DFT results

Calculations on La2Th6PaS10 [C2/m] with DFT-HSE06 yield a computed band-gap energy of 0.00 eV.

Calculations on Gd7TaV7O29(BO3) [Cm] with DFT-HSE06 (remark: the magnetic order is undecided) yield a net magnetization of 0.15 μ_B/atom.

With DFT-r2SCAN, we obtain for the (110) surface of HfSnO4 [Cmmm] a surface formation energy of 1.45 J/m^2.

With r2SCAN+D4, we obtain for a TiS5(041) slab [Cmcm] a surface formation energy of 0.23 J/m^2.

Calculations on CdSe2O5 [P21/c] with r2SCAN+rVV10 yield an atomic volume of 15.0 Å3/atom. In the lab, CdSe2O5 (C2/c) shows a volume of 14.89 Å³/atom (298 K, diffraction).

Calculations on P3O6N [P-62c] with DFT-r2SCAN yield a formation energy per atom of -1.76 eV/atom.

With DFT-r2SCAN, we obtain for Ba2SnS4 [P2_1/c] a formation energy per atom of -1.68 eV/atom.

Calculations on AgNpO4 [Cmmm] with DFT-r2SCAN yield a net magnetization of 0.00 μ_B/atom.

With r2SCAN+rVV10, we obtain for Sr3Lu2Si3O12 [Ia-3d] an atomic volume of 12.8 Å3/atom.

With DFT-r2SCAN, we obtain for PbHf24Si7O64 [P-42m] an atomic volume of 10.7 Å3/atom.

Calculations on a Hf2Ni3Pd3(0001) slab [P3m1] (slab: large) with the study of adsorption in BEEF-vdW (on RPBE's structures) yield a BEEF-vdW ensemble uncertainty in the C adsorption energy of 0.47 eV, a BEEF-vdW ensemble uncertainty in the O adsorption energy of 0.17 eV and a σ_BEEF-vdW(ΔE_ads(C) − ΔE_ads(O)) of 0.56 eV.

Calculations on the (11-20) surface of Sc6RuTe2 [P-62m] with r2SCAN+rVV10 yield a surface formation energy of 1.11 J/m^2.